First-principles data

crystal  space group  experiment  method  mean atomic volume [Å^3/atom]
TaW2N5  P3  -  DFT (r2SCAN)  11
CoTi2Te5  P-3m1, #164  -  r2SCAN+rVV10  26
Mo9Ge  C2/m, #12  -  DFT-PBEsol  15
Au2IrWSe6  P63/mcm  -  r2SCAN+rVV10  23
Fe2V2O7  C2/c, #15  -  r2SCAN+U  14
Ta3Pt4C  R-3m, #166  -  DFT (r2SCAN)  15
TaNb2Se5  P21/m  -  r2SCAN+rVV10  21
SnSi5  P4/nmm, #129  -  DFT (r2SCAN)  28
ZrNbMoS5  Cmcm  -  r2SCAN+rVV10  19
CaZrO  P-3m1, #164  -  DFT (r2SCAN)  18
Nb15Fe16Sb16  P-42m, #111  -  DFT (r2SCAN)  18
Ni3CuGeSi3  Pm, #6  -  r2SCAN+rVV10  13
ZrMoO4  I4_1/amd, #141  -  r2SCAN+U  11
RuSiO6  P-3, #147  -  r2SCAN+U+rVV10  15
Ti7Mn8AlH2  P4/mmm  -  DFT (r2SCAN)  13
BaSiF6  F-43m, #216  BaSiF6 (R-3m): volume = 13.08 Å³/atom (diffraction)  DFT (r2SCAN)  16
MnFe2B2  P4/mbm, #127  -  DFT (r2SCAN)  9
YCo3Al2  P6/mmm  -  DFT-PBEsol  14
ZrWO5  P21/c  -  DFT (r2SCAN)  13
La4Zn5P  P-3m1, #164  -  DFT (r2SCAN)  24
Cu4GeO4  P4_2/n, #86  -  DFT (r2SCAN)  12
Bi3InIr4O14  R-3m, #166  -  DFT (r2SCAN)  12
Co5Ge  C2/m  -  DFT (r2SCAN)  11
ZrNb3Fe8  P-4m2  -  DFT-PBEsol  13